GaVO4 (C2/m), (001) surface, 12.4 Å film
functional: HISS
ionisation energy: 8.49 eV

Hf10Sb4SnV (No. 5), P_Sb, 1/8 substitution
functional: optB86b-vdW
remark: doubtful: it includes the strain energy of another functional's geometry
substitutional energy: -0.81 eV

Ca2ScPt7P3 (I-4m2), neutral Pt vacancy (site 2 of 4), 26-atom cell
functional: OFR2
density of electronic states g(E) within roughly 0.4 eV on either side of the Fermi level: 0.349 states/eV per atom

Ge2NpRh2 (No. 139)
functional: LDA
magnetic moment per atom: 0.82 μB per atom

orthorhombic HfO3Sr (No. 62), Ti_Sr, 1/8 substitution
functional: HSEsol
calculated maximum gap around the Fermi energy: 3.162 eV
calculated occupied-unoccupied gap: 2.194 eV
net μ_spin per cell: 2 μB
largest atomic spin magnetic moment: 1.496 μB
experiment: HfO3Sr (Pnma): band gap 6.1 eV (film, spectroscopic ellipsometry)

MoS6WZr (No. 8), ultrathin sheet, 2 monolayers
functional: r²SCAN+rVV10
ionisation energy: 6.21 eV

Mo2STe3 (No. 6)
functional: HSE06
calculated band gap: 0.00 eV

Ni4PdSc (No. 216), neutral Pd_Ni, 24 atoms/cell
functional: HISS
density of electronic states g(E) within roughly 0.4 eV on either side of the Fermi level: 0.581 states/eV per atom